First-principles data

## tetragonal Co1 Pd1 Zr4 (P4/mmm)
DFT-PBEsol results
remark: without LO-TO splitting
top optical phonon: 223 cm⁻¹

## monoclinic Cl4 Li1 Y1 (C2/m), under uniaxial strain of -1% in the [010] direction
HSE06+BSE results
binding energy of the lowest direct exciton: 1.218 eV
refractive index at 589 nm with excitons: 1.883

## NaLa2TaS3O3 (Pc)
BEEF-vdW results
remark: doubtful: it includes the strain energy of another functional's geometry
energy of formation: -2.4 eV per atom

## tetragonal Si2 Sn1 (I-4m2), at p = 4 GPa
DFT (r2SCAN) results
remark: without LO-TO splitting
top optical phonon: 467 cm⁻¹

## rhombohedral ZrAs (zirconium monoarsenide) (R3m)
DFT-PBEsol results
remark: doubtful
resistivity from phonons at 300 K (in the basal plane): 35.69 μΩ cm
resistivity from phonons at 300 K (along c): 70.80 μΩ cm
electron-phonon coupling constant λ: 0.126
electrons' mean free path at 300 K: 11.81 nm
lab value: ZrAs (P63/mmc): resistivity 393 μΩ cm (powder, 300 K, four-lead)

## tetragonal Au1 In3 P2 Se2 (P-4m2)
hybrid DFT (HSE06) results
calculated smallest direct gap: 0.255 eV

## orthorhombic Ga1 In3 P2 Sb2 (Pmm2)
DFT-PBEsol results
volume: 28 Å³ per atom

## HfAuGa (F-43m)
PET-OMAD-S (machine-learned potential) results
lowest optical phonon at the zone centre (negative if imaginary): 159.3 cm⁻¹
mean lattice thermal conductivity at 300 K: 14.74 W/(m K)
mean lattice thermal conductivity at 300 K with a single isotope of each element: 14.85 W/(m K)

## tetragonal As2 Ca1 Os2 (I4/mmm)
DFT (LDA) results
remark: doubtful: it includes the strain energy of another functional's geometry
energy of formation: -0.3 eV per atom

## rhombohedral Ga1 In1 Mg1 O4 (R3m)
DFT (r2SCAN) results
lowest optical phonon at the zone centre (negative if imaginary): 101.3 cm⁻¹

## monoclinic Cd3 Hg1 S4 Sn4 (Cm)
vdW-DF-cx results
density of states within about 0.4 eV of the Fermi level: 0.231 states/eV per atom

## monoclinic Al1 C3 Ga2 W6 (Cm)
DFT-PBEsol results
density of states within about 0.4 eV of the Fermi level: 0.592 states/eV per atom
shear modulus (Hill average): 95.49 GPa
Young's modulus (Hill average): 249.1 GPa
highest zone-centre vibration of the computed cell: 697.6 cm⁻¹
energy of mixing from W2GaC and W2AlC in the R3m structure: 3.285 meV/atom
Poisson's ratio (Hill average): 0.304

## tetragonal Ir1 Ti5 (P4/mmm)
hybrid DFT (HSE06) results
elastic constant C33: 156.9 GPa
elastic constant C44: 104.9 GPa
Poisson's ratio (Hill average): 0.271
longitudinal speed of sound in a polycrystal: 5.885 km/s
transverse speed of sound in a polycrystal: 3.297 km/s
elastic Debye temperature: 430.5 K

## cubic Mo1 Ta2 W1 (Fm-3m)
PBEsol+DMFT results
largest lasting moment of a d shell in the paramagnet: 0.066 μB
largest instantaneous moment of a d shell: 1.729 μB
mass enhancement of the quasiparticles: 1.031

## MoPt (Pmma)
HISS results
density of states within about 0.2 eV of the Fermi level: 0.330 states/eV per atom
mean Fermi velocity: 6.883 10⁵ m/s

## hexagonal As2 Ga1 Ti6 (P-62m)
hybrid DFT (HSE06) results
density of states within about 0.2 eV of the Fermi level: 0.278 states/eV per atom
shear modulus (Hill average): 81.10 GPa
Young's modulus (Hill average): 205.3 GPa
elastic constant C11: 272.6 GPa
elastic constant C12: 99.26 GPa
elastic constant C13: 102.8 GPa

## Fe4Pd5 (I4/mmm)
WC results
net moment: 1.4 μB per atom

## orthorhombic Bi1 In4 Sb3 (Amm2)
DFT (r2SCAN) results
lowest optical phonon at the zone centre (negative if imaginary): 26.25 cm⁻¹

## spinel MgIn2O4 (Fd-3m)
hybrid DFT (HSE06) results
calculated band gap: 3.6 eV

## tetragonal Ge1 O4 Pb3 (I4mm)
PBEsol+D3(BJ) results
remark: doubtful: it includes the strain energy of another functional's geometry
energy of formation: -1.1 eV per atom

## tetragonal As2 Ca1 Cs2 Zn1 (P-4m2)
HISS results
highest zone-centre vibration of the computed cell: 256.4 cm⁻¹

## cubic Ir1 Sn1 Ta1 (F-43m)
AM05 results
calculated band gap: 0.9 eV
lab value: optical gap 2.4 eV (diffuse reflectance)

## trigonal O8 Rb1 S2 Sc1 (P-3m1)
r2SCAN+D3(BJ)-ATM results
energy of formation: -2.3 eV per atom

## ScAu2Sn (I4/mmm)
DFT (r2SCAN) results
volume: 20 Å³ per atom

## La2TaNb3Co4 (C222)
HSEsol+SOC results
volume: 18 Å³ per atom

## tetragonal Ag4 Cs1 K1 Rb2 Te4 (I4mm)
hybrid DFT (HSE06) results
calculated band gap: 1.6 eV

## hexagonal In2 Ni3 Sb1 (P6/mmm)
DFT-PBEsol results
volume: 17 Å³ per atom

## hexagonal CaTe (calcium monotelluride) (P63/mmc), at p = 1.5 GPa
DFT (LDA) results
calculated smallest direct gap: 1.586 eV

## HfNi6Ge (P-6m2)
MACE-MPA-0 (machine-learned potential) results
elastic constant C44: 41.85 GPa
Poisson's ratio (Hill average): 0.355
longitudinal speed of sound in a polycrystal: 4.875 km/s
transverse speed of sound in a polycrystal: 2.310 km/s
elastic Debye temperature: 336.0 K

## tetragonal Al1 Nb1 Ni1 Ru1 (I-4m2)
PET-OMat-S (machine-learned potential) results
lowest optical phonon at the zone centre (negative if imaginary): 150.8 cm⁻¹

## monoclinic Al4 As2 In1 Sb3 (Cm)
DFT-PBEsol results
bulk modulus: 57 GPa

## trigonal As1 Ga4 P2 Sb1 (P3m1), under uniaxial strain of +1% in the [1-100] direction
GFN1-xTB (tight binding) results
remark: without LO-TO splitting
top optical phonon: 332 cm⁻¹